ordered GaSe0.5S0.5 (P3m1, trigonal)
functional: MACE-MPA-0+D3(BJ) (machine-learned potential)
formation enthalpy: -0.65 eV atom⁻¹

Bi2Cu2MgO8Sr2 (I4/mmm, tetragonal), at 4.5 GPa
functional: PBE+D3(BJ)
unit-cell edge length a: 3.660 Å
c: 29.65 Å
crystallographic density Dx: 7.295 g/cc
average nearest-neighbour interatomic distance: 2.128 Å
shortest Cu nearest-neighbour distance: 1.830 Å
longest Cu bond length in the first coordination shell: 1.830 Å

LaBiFe2O6 (R3)
functional: PBE
remark: doubtful
hole effective mass mh* harmonically averaged over directions: 2.838 m_0

B3In2N3Sb2 (Cm, monoclinic), at 5 GPa
functional: r²SCAN
average DOS within approximately ±0.2 eV of the Fermi level: 0.162 states/eV per atom

Mn4P (Pm-3m, cubic)
functional: r²SCAN
remark: not the ground state
net magnetization: 2.96 μ_B/atom

GaInNSb (R3m, rhombohedral), biaxial ε∥ = +2.4%, (10-10) plane
functional: PBE
c: 20.52 Å
crystallographic density Dx: 5.779 g/cc
average nearest-neighbour interatomic distance: 2.214 Å
shortest N nearest-neighbour distance: 1.956 Å
longest N bond length in the first coordination shell: 1.956 Å
strain perpendicular to the (10-10) plane: -2.449 %

KLaO6Ti2 (Amm2, orthorhombic)
functional: rVV10+U
volume per atom: 12.4 Å³ per atom

cubic CaF2, biaxial ε∥ = -1.2%, (001) plane
functional: PBEsol
calculated direct band gap: 7.553 eV
expt.: unstrained CaF2 (Fm-3m): smallest direct gap 12.1 eV (far-UV reflectance)

ilmenite-type LiNbO3
functional: HSE06@PBE
calculated direct band gap: 5.903 eV
expt.: LiNbO3 (R3c): smallest direct gap 3.8 eV (single crystal, optical absorption)

ordered HgS0.8Se0.2 (I-4m2, tetragonal)
functional: PET-MAD-S 1.6 (machine-learned potential)
volume per atom: 26.8 Å³ per atom

Mo2N3W (P63/mmc, hexagonal)
functional: r²SCAN
average DOS within approximately ±0.4 eV of the Fermi level: 0.433 states/eV per atom

Co3GePtSi3 (Pm, monoclinic)
functional: revPBE
calculated band gap: 0.00 eV

Fe3Sb (Pm-3m, cubic)
functional: PET-OMat-S (machine-learned potential)
incompressibility: 95 GPa

Ni2MnGa (Fm-3m), -1.5% uniaxial strain along [111]
functional: SevenNet-0 (machine-learned potential)
E(ε) − E(0): 1.628 meV atom⁻¹
σ_uniaxial (tensile > 0): -2.961 GPa

rhombohedral BaO3Ti, -1% uniaxial deformation along [0001]
functional: PBE
E(ε) − E(0): 0.959 meV atom⁻¹
σ_uniaxial (tensile > 0): -2.030 GPa

FeNi3 (P4/mmm)
functional: EAM (force field)
volume per atom: 11.1 Å³ per atom
expt.: FeNi3 (Pm-3m): volume 11.14 Å³/atom (diffraction)

C6Ta5W (C2/m, monoclinic)
functional: PBEsol
mean distance between the tungsten site and the 6 closest atoms: 2.209 Å

F2I2LiY (R3m, rhombohedral)
functional: r²SCAN+rVV10+SOC
remark: doubtful: it includes the strain energy of another functional's geometry
formation enthalpy: -2.69 eV atom⁻¹

ordered Sc0.5Al0.5N (P3m1, trigonal)
functional: HSE06
calculated direct band gap: 4.528 eV

LaO3Y (P3m1, trigonal)
functional: PBE
formation enthalpy: -3.42 eV atom⁻¹

ordered AlSe0.5S0.5 (Cm, monoclinic)
functional: PBE+D3(BJ)
formation enthalpy: -0.78 eV atom⁻¹

Ga2NbTi (Pmmm, orthorhombic), biaxial ε∥ = -1.5%, (001) plane
functional: LDA
longest Ga bond length in the first coordination shell: 2.878 Å
strain perpendicular to the (001) plane: 1.177 %

WSeTe, sheet, -0.5% uniaxial strain along a shortest lattice vector
functional: PBE
electron affinity: 3.37 eV

CuFeO6Sr2 (Fm-3m, cubic)
functional: PBEsol
formation enthalpy: -1.79 eV atom⁻¹

CoIr (R-3m, rhombohedral)
functional: rSCAN
average DOS within approximately ±0.4 eV of the Fermi level: 1.108 states/eV per atom
largest single-site spin moment (m_max): 1.875 μ_B

PdPt (P4/mmm, tetragonal), fixed NiPt cell
functional: CHGNet 0.3.0 (machine-learned potential)
remark: without LO-TO splitting
highest Γ-point phonon frequency: 276 cm-1

AuInO (Cmme, orthorhombic), at 9 GPa
functional: PBE+D3
average DOS within approximately ±0.2 eV of the Fermi level: 0.122 states/eV per atom

AlB3N4 (Pmm2, orthorhombic), at 3 GPa
functional: rev-vdW-DF2
effective mass of electrons: 0.92 m_0

CsCl-type CsI (Pm-3m)
functional: GW (G0W0 from LDA)
calculated band gap: 5.46 eV
expt.: band gap 6.37 eV

TiIr3O8 (C2/m), at 2.5 GPa
functional: PET-OMAD-S (machine-learned potential)
volume per atom: 10.4 Å³ per atom

AlTi (P-6m2, hexagonal), biaxial ε∥ = +2%, (0001) plane
functional: LAK
average DOS within approximately ±0.2 eV of the Fermi level: 1.136 states/eV per atom
average vF: 3.194 10⁵ m/s
E(ε) − E(0): 8.887 meV atom⁻¹
average of the two in-plane principal stresses (tension taken as positive): 4.070 GPa

ordered GaAs0.5Sb0.5 (P3m1, trigonal), biaxial ε∥ = +1%, (0001) plane
functional: PET-OMAD-S (machine-learned potential)
volume per atom: 26.0 Å³ per atom